Computed values

Task: estimate the DFT-HSE06 result for Ag₂Ba₂O₃ in C2/m.
Answer: computed VBM–CBM gap 3.10 eV

Q: What does r2SCAN+rVV10 give for BiNa₃S₄ in P6₃/mmc?
A: The volume per atom is 22.3 A^3/atom.

Task: estimate the DFT-r2SCAN result for Ba₃O₅Zr in P4/mmm.
Answer: net magnetization 0.00 μ_B/atom

Q: What does DFT-r2SCAN give for a (100)-oriented BePt surface in Pm3̄m?
A: The surface energy γ is 1.66 J/m2.

Task: estimate the r2SCAN+rVV10 result for a (001)-oriented Ba₂NbO₄ surface in I4/mmm.
Answer: vacuum work function 2.43 eV

Q: What does r2SCAN+rVV10 give for RhTh in Pm3̄m?
A: The volume per atom is 22.2 A^3/atom.

Task: estimate the r2SCAN+D4 result for AlGaSeTe in Fmmm.
Answer: theoretical density 4.71 g/cc

Q: What does RPBE give for Pt₃In/Re/Ir(111) (ε = +2%, T = 50 °C)?
A: The εd is -2.67 eV, the lowest exchange energy Eex with the second layer is 1.55 eV and the CO adsorption energy E_ads is -0.767 eV.

Q: What does DFT-PBE give for AlRe in P4/nmm?
A: The ΔEf is -0.30 eV atom⁻¹.

Q: What does r2SCAN+rVV10 give for Ba₄PdTe₅ in Immm?
A: The volume per atom is 39.2 A^3/atom.

Task: estimate the r2SCAN+rVV10 result for S₂TeY₂ in C2/c.
Answer: ΔEf -2.12 eV atom⁻¹

Task: estimate the r2SCAN+rVV10 result for a (131) slab of thallic chloride (TlCl₃) in Cmcm (remark: perhaps lowered by a distortion).
Answer: surface energy γ 0.18 J/m2

Task: estimate the NEVPT2 result for CsInMo2O8 in P-3m1.
Answer: Cr³⁺ ⁴T2 band energy 1.87 eV and position of the Cr³⁺ ⁴T_1(⁴F) absorption band 2.86 eV

Task: estimate the r2SCAN+rVV10 result for Li2PbCl6 in C2.
Answer: ΔEf -1.43 eV atom⁻¹

Task: estimate the RPBE result for a (101)-oriented AlNdNi surface in Pnma (remark: on (101), nearest to Ni).
Answer: RPBE energy barrier for N₂ dissociation from the molecularly adsorbed state 0.58 eV and RPBE energy of the N₂ dissociation transition state relative to the gas-phase molecule and clean surface -0.11 eV

Task: estimate the DFT-r2SCAN result for a (011̄2)-oriented Cu₂LiP₂Y surface in P3̄m1.
Answer: vacuum work function 3.79 eV

Task: estimate the r2SCAN+D4 result for PtSSe in P3m1.
Answer: computed offset of the lowest direct gap above the band gap Eg in a free-standing single layer 0.12 eV, monolayer ionization potential 6.27 eV, work function difference ΔΦ between the two faces of a free-standing layer 0.74 eV, computed band gap increase from bulk to freestanding monolayer 1.41 eV and net magnetic moment per unit area of a freestanding monolayer 0 μB per nm²

Q: What does DFT-HSE06 give for PbFCl-type lanthanum fluoroselenide in P4/nmm?
A: The computed VBM–CBM gap is 1.97 eV.
Experiment gives it a band gap of 2.3 eV (powder, diffuse reflectance).

Task: estimate the DFT-PBE result for CsRu₂Sc₄Te₂ in P4/mmm.
Answer: ΔEf -0.88 eV atom⁻¹

Q: What does DFT-r2SCAN give for As₄Ni₃Pr₂ in P4̄m2?
A: The volume per atom is 18.2 A^3/atom.

Task: estimate the DFT-r2SCAN result for B₂Ru₃Y in P6/mmm.
Answer: theoretical density 8.76 g/cc, ΔE vs. competing phases 9 meV/atom, energy of cohesion 6.39 eV atom⁻¹ and Fermi-level density of states 0.61 per eV per atom

Task: estimate the r2SCAN+rVV10 result for AcCuO₂ in R3̄m.
Answer: volume per atom 19.6 A^3/atom

Task: estimate the DFT-r2SCAN result for lithium oxide bromide (Li₃OBr) in Cmcm.
Answer: ΔEf -1.81 eV atom⁻¹

Task: estimate the DFT-r2SCAN result for Ba₂O₆SbTa in Fm3̄m.
Answer: ΔEf -2.73 eV atom⁻¹